Simulation summary

- zinc-blende AlP (space group F-43m): rSCAN volume 20.5 Å³/atom
- B2 IrAl (space group Pm-3m): DFT-PBEsol volume 13.4 Å³/atom
- monoclinic ScInGe$_{2}$O$_{7}$ (space group C2): DFT-PBE volume 13.2 Å³/atom
- BiSb3Se2Te4 (space group Pm): PBE+D3(BJ) volume 30.3 Å³/atom
- tetragonal Zn$_{4}$La$_{2}$C$_{2}$AsP (space group P4mm): DFT-PBE volume 19.0 Å³/atom
- HfZr2C3 (space group Immm): SevenNet-0 (machine-learned potential) volume 13.0 Å³/atom
- orthorhombic Pb$_{3}$ZrSn$_{2}$O$_{9}$ (space group Amm2): DFT-r2SCAN volume 14.1 Å³/atom
- cubic antiperovskite Ca3GeO (space group Pm-3m): PBEsol+D3 volume 20.1 Å³/atom; vs expt.: volume = 21.14 Å³/atom (diffraction)
- hexagonal AgAu (space group P6$_{3}$/mmc): DFT-PBE volume 17.9 Å³/atom
- trigonal ScGe$_{2}$SbSe$_{5}$ (space group P3m1): rev-vdW-DF2 volume 24.1 Å³/atom
- tetragonal EuTiO$_{3}$: DFT-r2SCAN volume 11.8 Å³/atom; vs expt.: EuTiO3 (Pm-3m): volume = 11.91 Å³/atom (diffraction)
- RbPb2AsBr2 (space group P-6m2, No. 187): DFT-r2SCAN volume 33.7 Å³/atom
- cubic SnS$_{2}$ (space group Fd-3m): DFT-PBEsol volume 23.1 Å³/atom
- orthorhombic Sc$_{6}$Y$_{3}$GaN$_{10}$ (space group Amm2): PET-MAD-S 1.6 (machine-learned potential) volume 12.3 Å³/atom
- orthorhombic ordered Ge$_{0.75}$Si$_{0.25}$O$_{2}$ (space group Pmmm): rigid-ion Morse (force field) volume 9.1 Å³/atom
- CuAu-ordered Ga$_{0.5}$Al$_{0.5}$As (space group P-4m2): DFT-PBEsol volume 22.8 Å³/atom